Simulation summary

Q: What does PET-OMat-S (machine-learned potential) give for the neutral point defect V_{Sc} (next to 10 Cu and 8 Ni) in Sc2Ni5Cu5 in Pmmm (24-atom cell, from the pure elements)?
A: The defect formation energy is 3.51 eV.

Task: estimate the hybrid DFT (HSE06) result for a neutral In interstitial in Ca5InGa2 in Fmmm (32-atom cell).
Answer: density of electronic states g(E) within roughly 0.4 eV on either side of the Fermi level 0.509 states/eV per atom

Q: What does DFT-PBEsol give for the (110) surface of MoNiAu2 in P4mm (3.9 Å film)?
A: The density of electronic states g(E) within roughly 0.2 eV on either side of the Fermi level is 0.819 states/eV per atom.

Task: estimate the hybrid DFT (HSE06) result for the (110) surface of ZrMoO4 in I41/amd (8.8 Å film).
Answer: largest single-site spin moment (m_max) 1.437 Bohr magnetons

Q: What does mBEEF give for a neutral Au vacancy (next to 6 Au, 2 Ga and 6 Mg) in Mg5Au6Ga in C2/m (24-atom cell, from the pure elements) (remark: doubtful: it includes the strain energy of another functional's geometry)?
A: The defect formation energy is 1.00 eV.

Task: estimate the DFT (r2SCAN) result for BaH2Cu3V2O10 in C2/m (remark: not the ground state).
Answer: largest single-site spin moment (m_max) 0.714 Bohr magnetons

Task: estimate the PET-MAD-S 1.6 (machine-learned potential) result for the point defect P_{S} in Y3InS in Cmcm (1 in 6).
Answer: substitutional energy 1.10 eV

Q: What does MS-B86bl give for the point defect Ag_{Mg} in zinc-blende MgSe (1 in 27)?
A: The total spin moment ms of the cell is 0.998 Bohr magnetons and the largest single-site spin moment (m_max) is 0.182 Bohr magnetons.

Q: What does hybrid DFT (HSE06) give for the Sr2CaAu(010) surface in Pnma (15.5 Å film)?
A: The work function is 2.55 eV.

As measured, undoped ZrO2 (P21/c) has a band gap of 5.5 eV.
Task: estimate the hybrid DFT (HSE06) result for the point defect Ag_{Zr} in monoclinic ZrO2 (1 in 8).
Answer: calculated widest band gap in the vicinity of the Fermi level 3.128 eV, calculated highest occupied to lowest unoccupied eigenvalue gap 1.658 eV, total spin moment ms of the cell 1 Bohr magnetons and largest single-site spin moment (m_max) 0.319 Bohr magnetons

Task: estimate the HSEsol result for Ti5Ge3 in P6_3/mcm.
Answer: density of electronic states g(E) within roughly 0.4 eV on either side of the Fermi level 0.419 states/eV per atom

Task: estimate the DFT (r2SCAN) result for the point defect Ga_{Al} (site 1 of 3) in Ca2Pt3CuAl4 in C222 (1 in 12).
Answer: density of electronic states g(E) within roughly 0.4 eV on either side of the Fermi level 0.464 states/eV per atom

Q: What does DFT (r2SCAN) give for the V4SiSb2(101) surface in I4/mcm (8.4 Å film)?
A: The mean nearest-neighbor separation is 2.470 Å, the separation of the film's two opposite outermost atomic planes is 7.469 Å and the closest atom–atom distance is 2.361 Å.

Task: estimate the hybrid DFT (HSE06) result for Pd2Ge2SeS in P2_1 (remark: doubtful: it includes the strain energy of another functional's geometry).
Answer: enthalpy of mixing ΔH_mix from the Pca21 end members PdGeS and PdGeSe 9.285 meV atom⁻¹

Q: What does PET-OMat-S (machine-learned potential) give for the TiMo(010) surface in Pmmn (7.9 Å film)?
A: The surface formation energy is 2.31 J/m².

Q: What does r2SCAN+SOC give for GaB2P3 in Imm2 (remark: doubtful: it includes the strain energy of another functional's geometry)?
A: The heat of formation is -0.34 eV/atom.

Q: What does hybrid DFT (HSE06) give for the neutral point defect V_{Hf} (site 2 of 2) in Hf4InTe8 in R-3m (26-atom cell)?
A: The density of electronic states g(E) within roughly 0.4 eV on either side of the Fermi level is 0.291 states/eV per atom.

Task: estimate the HISS result for the (100) surface of PdCrO4 in I41md (9.5 Å film) (remark: doubtful).
Answer: electron affinity 6.35 eV

Q: What does MVS give for the neutral point defect V_{Hf} in Hf2NbAg in P4/mmm (32-atom cell)?
A: The density of electronic states g(E) within roughly 0.4 eV on either side of the Fermi level is 0.943 states/eV per atom.

Q: What does PET-MAD-S 1.6 (machine-learned potential) give for Ag5Sn in R32?
A: The stiffness matrix element C44 is 25.02 GPa, the highest Γ-point phonon frequency of the simulation cell is 156.2 cm⁻¹, the νH is 0.366, the longitudinal wave speed cL in a polycrystal is 3.439 km/s, the transverse elastic wave velocity in the polycrystal is 1.579 km/s and the ΘD (elastic) is 201.0 K.

Q: What does SevenNet-l3i5 (machine-learned potential) give for a neutral Nb vacancy in NbCuAl in I4mm (27-atom cell, from the pure elements)?
A: The defect formation energy is 1.45 eV.

Q: What does DFT-PBEsol give for the (101) surface of Pd2Al in I4/mmm (14.1 Å film)?
A: The work function is 4.52 eV.

Q: What does DFT (LDA) give for MgPb2Sn2S5 in R3m?
A: The density of electronic states g(E) within roughly 0.2 eV on either side of the Fermi level is 0.016 states/eV per atom.

Task: estimate the HSEsol+SOC result for the BaCaAg2Zn2(11-20) surface in P-3m1 (9.3 Å film) (remark: doubtful: it includes the strain energy of another functional's geometry).
Answer: surface formation energy 0.72 J/m²

Task: estimate the DFT (r2SCAN) result for the (010) surface of VNi2Ge in P21/m (3.8 Å film).
Answer: work function 4.57 eV

Task: estimate the DFT (r2SCAN) result for the BaCu2Al(10-10) surface in P6_3/mmc (11.1 Å film) (remark: doubtful).
Answer: density of electronic states g(E) within roughly 0.2 eV on either side of the Fermi level 0.447 states/eV per atom

Task: estimate the r2SCAN+rVV10 result for Hf3NbN4 in R-3m.
Answer: calculated VBM–CBM gap 0.00 eV

Task: estimate the DFT-PBEsol result for the point defect Sr_{K} in K2CdO2 in Pbcn (1 in 16).
Answer: substitutional energy -1.38 eV

Q: What does DFT (r2SCAN) give for Ti3Mn4Cr in Im-3m (remark: doubtful)?
A: The density of electronic states g(E) within roughly 0.4 eV on either side of the Fermi level is 1.226 states/eV per atom, the spin polarization P close to the Fermi level is -63.98 % and the largest single-site spin moment (m_max) is 3.379 Bohr magnetons.

Task: estimate the hybrid DFT (HSE06) result for the (001) surface of Cs4RuO4 in I4/m (8.8 Å film) (remark: not the ground state).
Answer: largest single-site spin moment (m_max) 1.200 Bohr magnetons

Q: What does PET-OMat-S+D3(BJ) (machine-learned potential) give for Te substituting for Se (next to 3 Cd and 1 Ga) in AgCd2GaS2Se2 in Cm (1 in 8)?
A: The substitutional energy is 0.64 eV.

Q: What does DFT-PBEsol give for the Ag2Cr2SnS6(110) surface in C2/m (10.3 Å film)?
A: The VBM depth below vacuum is 5.22 eV.